{"compound": "tetragonal PtAu2Zn2 intermetallic", "space_group": "I4/mmm", "system": "spin-restricted", "method": "r²SCAN", "calculated E_gap [eV]": 0.00}
{"compound": "triclinic NiSe4S2Br2", "space_group": "P-1", "method": "HSE06", "calculated E_gap [eV]": 1.91}
{"compound": "Ra2CaMoO6", "space_group": "Fm-3m", "method": "HSE06", "calculated E_gap [eV]": 3.56}
{"compound": "RbPbF3", "space_group": "Pna21", "method": "HSE06", "calculated E_gap [eV]": 5.05}
{"compound": "Bi4CdTe7", "space_group": "P-3m1", "method": "evGW0", "calculated E_gap [eV]": 0.80}
{"compound": "rhombohedral rubidium thallium bismuth sulfide RbTlBi2S4", "space_group": "R-3m", "method": "HSE06", "calculated E_gap [eV]": 1.24}
{"compound": "cubic barium yttrium niobium oxide Ba2YNbO6", "space_group": "Fm-3m", "method": "DD-r2SCANH with spin-orbit coupling", "calculated E_gap [eV]": 5.37, "observed": "band gap = 3.8 eV (powder, diffuse reflectance)"}
{"compound": "orthorhombic CuFeO(PO4)", "space_group": "Pnma", "method": "r²SCAN", "calculated E_gap [eV]": 1.39}
{"compound": "orthorhombic La2GeI2", "space_group": "Pnma", "method": "HSE06", "calculated E_gap [eV]": 0.00}
{"compound": "trigonal TaBi intermetallic", "space_group": "P-3m1", "method": "PBE", "calculated E_gap [eV]": 0.00}
{"compound": "triclinic BiAsI4Cl2", "space_group": "P-1", "method": "r2SCAN+D4", "calculated E_gap [eV]": 2.44}
{"compound": "orthorhombic sodium bismuth antimonide Na2BiSb", "space_group": "P212121", "method": "r2SCAN+rVV10", "calculated E_gap [eV]": 0.38}